Calculated properties

- CdMgGe₂As₄ (I-4, #82): SCAN V/N 24.8 Å³/atom
- TcCsRb₂O₄ (I-4, #82): HSE06 hybrid DFT V/N 23.0 Å³/atom
- Ca₃BaSe₄ (P4/mmm, #123), P = 6 GPa: DFT (PBEsol) V/N 25.4 Å³/atom
- Al₃InN₄ (P3m1, #156), P = 16 GPa: PET-OMAD-S (machine-learned potential) V/N 10.8 Å³/atom
- AlZn₂MgCa (I-4m2, #119): MACE-MPA-0 (machine-learned potential) V/N 21.0 Å³/atom
- beta-silicon nitride (P6₃/m, #176), under biaxial strain of +0.5% in the (0001) plane: PET-OMat-S (machine-learned potential) V/N 10.7 Å³/atom; vs experiment: unstrained Si3N4 (P63/m): volume 10.40 Å³/atom (295 K, diffraction)
- Ga2Al2N3Sb (Cmm2): DFT (PBEsol) V/N 14.5 Å³/atom
- SrCaNF (R3m, #160): HSE06 hybrid DFT V/N 17.9 Å³/atom
- Sc2Pt3Al (R-3m): HSE12s+SOC V/N 16.7 Å³/atom
- MgAl₂O₄ (magnesium aluminate) (Imma, #74): GAM V/N 9.5 Å³/atom; vs experiment: MgAl2O4 (Fd-3m): volume 9.87 Å³/atom (diffraction)
- Tl₃SO₄F (P-43m, #215): DFT (PBEsol) V/N 18.9 Å³/atom
- MgAg₂GeS₂Se₂ (Fmm2, #42): DFT (PBEsol) V/N 23.5 Å³/atom
- Ga₂Se₂S₃ (C2/m, #12): DFT-LDA V/N 21.2 Å³/atom
- PbGe5 (Cm): SOGGA V/N 25.3 Å³/atom
- LaCaNaBr₆ (P3, #143), under biaxial strain of -0.75% in the (11-20) plane: DFT (PBEsol) V/N 26.9 Å³/atom
- In₂RhY (Cmcm, #63), under biaxial strain of -0.8% in the (100) plane: DFT (PBEsol) V/N 20.9 Å³/atom
- W3VCN (Imm2), -3% biaxial strain in the (010) plane: HSE12s V/N 11.0 Å³/atom
- BSeF (Amm2, #38): PET-MAD-S 1.6+D3(BJ) (machine-learned potential) V/N 19.7 Å³/atom
- In₂TeSe (R3m, #160): MACE-MPA-0+D3(BJ) (machine-learned potential) V/N 32.6 Å³/atom
- LaLi₂NaP₂ (P-3m1, #164): DFT (PBEsol) V/N 18.6 Å³/atom
- MoP (P-6m2), -2% biaxial strain in the (11-20) plane: DFT (PBEsol) V/N 13.8 Å³/atom; vs experiment: unstrained MoP (P-6m2): volume 14.35 Å³/atom (diffraction)
- Ta₃TiC₂ (P3m1, #156): DFT (PBEsol) V/N 13.4 Å³/atom
- AlLi₃P₂ (Ibam, #72): HSE06 hybrid DFT V/N 16.2 Å³/atom
- Co3Al2Ge2 (Immm), -0.5% biaxial strain in the (100) plane: r2SCAN meta-GGA V/N 12.6 Å³/atom